Simulation summary

ordered ScTaAl₀.₅Ga₁.₅Si₂ [C2] was studied in PET-OMAD-S (machine-learned potential), where its volume per atom equals 15.9 Å³ per atom.

Within Stillinger-Weber (force field), ordered Hg₀.₈Zn₀.₂Se [R3m] is found to have a K_0 of 55 GPa.

The (11-20) surface of InAlO3 [R3c] (10.4 Å film) was studied in DFT (PBE), where its γ_surf equals 1.19 J/m².

Within SevenNet-l3i5 (machine-learned potential), ordered Sn₀.₅Si₀.₅PbO₄ [P2] is found to have a Hill-averaged shear modulus G_H of 53.69 GPa, an isotropic Young's modulus in the Voigt–Reuss–Hill (VRH) scheme of 143.6 GPa, a max. Γ phonon freq. (computed cell) of 646.8 cm-1, a Hill-averaged Poisson ratio of 0.337, a polycrystalline P-wave velocity of 5.288 km s⁻¹ and a transverse sound velocity v_t of the polycrystalline aggregate of 2.621 km s⁻¹.

Within DFT (PBEsol), Sc replacing Zr (ScZr) in ZrGeO₄ [I-4m2] (1-in-5 replacement) is found to have a net magnetic moment of the simulation cell (spin only) of 1 μ_B and a maximum site-projected spin moment of 0.124 μ_B.

A neutral Li interstitial in Hf4ZrTi3S16 [P-3m1] (24-atom cell) was studied in r²SCAN+D3(BJ), where its calculated largest energy gap near the Fermi level equals 0.570 eV and its calculated E_LUMO − E_HOMO equals 0.000 eV.

ordered Al₀.₆In₀.₂Ga₀.₂As [Pm] was studied in DFT (PBEsol), where its E_f equals -0.35 eV per atom.

Within DFT (PBE), Zn replacing Tl (ZnTl) in TlIn [R-3m] (1-in-16 replacement) is found to have an a-axis length of 3.433 Å, a c-axis lattice parameter of 17.09 Å, an average distance from the dopant site to its 12 nearest neighbors of 3.376 Å and a lattice volume change on a per-atom basis of -1.641 %.

Within DFT-LDA, a sheet of 2H-WS2 [P63/mmc] (2 layers) is found to have an ionization energy of 5.51 eV. In the lab, WS2 (R3m) shows an ionisation energy of 5.74 eV (film, 1 layer).

Within r2SCAN meta-GGA, the neutral Se vacancy (VSe) in ordered CdSe₀.₇₅S₀.₂₅ [Pm-3m] (32 atoms per supercell) is found to have an average displacement of first-nearest-neighbor atoms away from the defect site of 0.066 Å and a maximum host-atom displacement of 0.093 Å.

Within PBE+D3(BJ), the (110) surface of fcc Ca [Fm-3m] (7.8 Å film) is found to have a vacuum work function of 2.76 eV. As measured, Ca (Fm-3m) has a work function of 2.9 eV (photoelectric, photocathode table).

ZnCuCo4S8 [F-43m] was studied in DFT (PBE), where its volume per atom equals 15.6 Å³ per atom.

Within DFT (PBEsol), LaO(110) surface [Fm-3m] (9.0 Å thin film) is found to have a vacuum work function of 2.55 eV.

Within PBE+D3(BJ), Bi₃SbSe₃Te₃ [Cm] (remark: doubtful: the gap is so narrow that the bands may be inverted) is found to have an electron band mass of 0.13 m_0.

The (100) surface of KGaF4 [I-4m2] (3.7 Å film) was studied in HSE06 hybrid DFT (remark: doubtful: the result may owe much to the strain of another method's geometry), where its calculated E_gap equals 6.67 eV.

Within PET-OMat-S+D3(BJ) (machine-learned potential), a neutral Se interstitial in zinc-blende BeSe [F-43m] (54-atom cell, Be-rich) is found to have a formation energy of 6.15 eV.

Within DFT-LDA, ordered In₀.₂Al₀.₈Sb(11-20) surface [R3m] (6.6 Å thin film) is found to have a CBM depth below vacuum of 4.99 eV.

Within PW91, Ga replacing Si (GaSi) (site 1 of 4) in SnSi₂C₃ [Cm] (1-in-8 replacement) is found to have a calculated largest energy gap near the Fermi level of 1.054 eV and a calculated E_LUMO − E_HOMO of 0.000 eV.

C substituting for N in NbZrN2 [P-6m2] (1 in 18) was studied in DFT (PBEsol), where its substitution energy E_sub equals 1.65 eV.

A neutral Te vacancy (site 1 of 4) in hexagonal GeSb4Te7 [P-3m1] (36-atom cell, from the pure elements) was studied in optB88-vdW (remark: doubtful: it includes the strain energy of another functional's geometry), where its formation energy equals 1.38 eV.

TiVSi₄ [Amm2] was studied in PET-OMAD-S (machine-learned potential), where its E_f equals -0.54 eV per atom.

Within PBE+D3(BJ), NbWMoS6 [Cm] is found to have an E_f of -1.06 eV per atom.

Within r2SCAN meta-GGA, Ti substituting for Zr in HfZr3C4 [Pm-3m] (1 in 12) is found to have a substitution energy E_sub of 0.52 eV.

Within DFT-LDA, the (110) surface of CrFeCoZn [F-43m] (8.2 Å film) (remark: doubtful) is found to have a calculated E_gap of 0.00 eV.